DFT results

We ran PET-OMat-S (machine-learned potential) on PtNiAlAs (space group Pmn21) and found that its enthalpy of formation is -0.5 eV per atom.

When the (100) surface plane of CsCNS (space group Pnma) (8.2 Å thin film) is calculated with DFT-PBE, the E_vac − E_CBM is 1.4 eV.

When InGaTe5 (space group I-4) is calculated with PET-OMat-S (machine-learned potential), the atomic volume is 36 Å³ per atom.

We ran optB88-vdW on NbTaP2 (space group Imm2) and found that its enthalpy of formation is -1.0 eV per atom.

When neutral V_{Mo} in MoTaSSe3 (space group P3m1) (24-atom cell, chemical potentials of the pure elements) is calculated with SevenNet-l3i5 (machine-learned potential) (remark: doubtful: it includes the strain energy of another functional's geometry), the E_form is 4.2 eV.

When Pd_{Ni} in Ni2Al3 (space group R-3m) (dopant: Pd, 7.14%) is calculated with DFT-r2SCAN, the N(E) within ~0.4 eV of E_F is 0.634 states/eV per atom.

In the lab, HfO2 (phase not stated) shows an electron affinity of 2.7 eV. When the (100) surface plane of hafnia (space group Pca2_1) (10.4 Å thin film) is calculated with DFT-PBE, the E_vac − E_CBM is 2.8 eV.

We ran rev-vdW-DF2 on a two-dimensional (2D) nanosheet of PbGeS3 (space group P2_1/c) (1L) and found that its E_vac − E_CBM is 3.9 eV.

When neutral V_{F} in fluorite calcium fluoride (supercell of 24 atoms, under fluorine-rich conditions) is calculated with DFT (LDA), the E_form is 7.1 eV.

When the (010) surface plane of CuAgCs2O2 (space group C2/m) (11.8 Å thin film) is calculated with revPBE (remark: doubtful: it includes the strain energy of another functional's geometry), the surface energy per unit area is 0.2 J/m2.

Experiment gives Nb2CS2 (P-3m1) a volume of 15.82 Å³/atom (diffraction). We ran DFT (LDA) on 1T-Nb2CS2 and found that its atomic volume is 15 Å³ per atom.

When a (001)-cut slab of AuHf2 (thickness of about 12 Å, with substitution of the outermost Hf by Zr) is calculated with DFT-PBE, the work function φ is 4.1 eV.

We ran LAK on neutral Vac_{Ta} (site 3 of 3) in VTa3O10 (space group Amm2) (periodic cell with 28 atoms) and found that its net spin magnetic moment per cell is 5 μB and its max. atomic spin moment m_s is 0.975 μB.

We ran HSEsol on the (11-20) surface plane of ZnHgTe2 (space group P3m1) (9.0 Å thin film) and found that its E_vac − E_CBM is 4.0 eV.

Measurements on PbS (rocksalt, Fm-3m) find a smallest direct gap of 0.41 eV (300 K, direct). We ran DFT-r2SCAN on PbS (space group P63mc) and found that its calculated minimum direct band gap is 1.222 eV.

We ran TPSS on the (100) surface plane of ZnCd2Se3 (space group I-4m2) (6.4 Å thin film) (remark: doubtful: it includes the strain energy of another functional's geometry) and found that its surface energy per unit area is 0.3 J/m2.